DFT results

Calculations on a (110)-oriented surface of CsMoN<sub>2</sub> in Pbcm, no. 57 with DFT (r2SCAN) yield a surface energy γ of 0.59 J/m^2. Calculations on tin substituting for vanadium in α-zinc pyrovanadate in C2/c, no. 15 with r²SCAN, against HSE06's band edges yield an acceptor ionisation energy (E<sub>A</sub> − E<sub>V</sub>) of 1.38 eV and a distance of the deepest charge transition level from the closer band edge of 1.38 eV. With hybrid DFT (HSE06), we obtain for Re3Se4Cl in P-1 a calculated band gap of 1.71 eV. As measured, Re3Se4Cl (P-1) has an optical gap of 1.48 eV (photoluminescence). With HSE06+D3, we obtain for wurtzite CdS in P63mc a calculated direct gap E<sub>g</sub>^dir of 2.28 eV, a calculated band gap with SOC of 2.26 eV, a crystallographic density D<sub>x</sub> of 4.89 g/cm^3 and an energy above the convex hull of competing phases of -379 meV per atom. When it is measured, the band gap is 2.4 eV (295 K), the band gap is 2.42 eV (wurtzite, at Γ) and the density is 4.9 g/cm³. Calculations on KPaO3 in Pm-3m with DFT (r2SCAN) yield an enthalpy of formation of -3.38 eV per atom. With DFT (r2SCAN), we obtain for NbCu<sub>4</sub>Sn in F-43m, no. 216 (spin-paired calculation) a crystallographic density D<sub>x</sub> of 9.17 g/cm^3, an atomisation energy per atom of 4.05 eV per atom and a density of states at the Fermi level of 1.056 per eV per atom. With G0W0 from r²SCAN, we obtain for β-dirubidium oxalate a calculated E<sub>g</sub>,dir − E<sub>g</sub> (G0W0, no excitonic effects) of 0.00 eV. Calculations on Zr<sub>5</sub>Ge<sub>3</sub> in P6<sub>3</sub>/mcm, no. 193 with r²SCAN, with faces that a learned potential relaxed and DFT didn't yield an energy of formation of a 5 nm nanocrystal based on surface slabs optimised with an ML potential instead of DFT of -0.550 eV per atom. Calculations on a (210)-oriented surface of FeB-type YPt with DFT (r2SCAN) yield an adsorption energy of intact H<sub>2</sub> (r²SCAN) of -0.13 eV. Calculations on Hg2SnSiP4 in I-4 with r²SCAN+rVV10 yield an average volume per atom of 23.0 A^3/atom. Calculations on a (001)-oriented surface of orthorhombic dibarium silicate with r²SCAN+rVV10 yield an electron affinity (semilocal DFT) of -1.08 eV and an E<sub>vac</sub> − E<sub>VBM</sub> (semilocal DFT) of 4.33 eV. With DFT (r2SCAN), we obtain for ErY<sub>3</sub>Ti<sub>4</sub>Si<sub>2</sub>O<sub>18</sub> in P2<sub>1</sub>, no. 4 an enthalpy of formation of -3.55 eV per atom. Calculations on μ-Mo<sub>6</sub>Fe<sub>7</sub> with DFT (r2SCAN) yield an enthalpy of formation of 0.13 eV per atom. Calculations on LaPd<sub>2</sub>Pt<sub>3</sub>Si<sub>3</sub> in Cmcm, no. 63 (spin-paired calculation) with DFT (r2SCAN) yield an average volume per atom of 17.2 A^3/atom. With r²SCAN, for its lowest face, we obtain for Ba2Ta15O32 in R-3 a surface energy γ of 1.02 J/m^2 and a work function of 4.35 eV. Calculations on Lu<sub>8</sub>CrGe<sub>3</sub>O<sub>20</sub> in P1, no. 1 with hybrid DFT (HSE06) yield a calculated band gap of 4.07 eV.